First-principles data

| compound | space group | case | theory | volume [Å^3/atom] | observed |
|---|---|---|---|---|---|
| wurtzite InP | - | - | GFN1-xTB (tight binding) | 26.7 | InP (F-43m): volume = 25.27 Å³/atom (diffraction) |
| Y2ScGaN4 | I4/mmm | - | SevenNet-l3i5 (machine-learned potential) | 13.1 | - |
| Co$_{2}$Ir | No. 164 | +1.6% biaxial strain parallel to (0001) | GGA-PBEsol | 12.2 | - |
| Al$_{3}$Sc$_{5}$N$_{8}$ | No. 166 | - | GGA-PBEsol | 10.1 | - |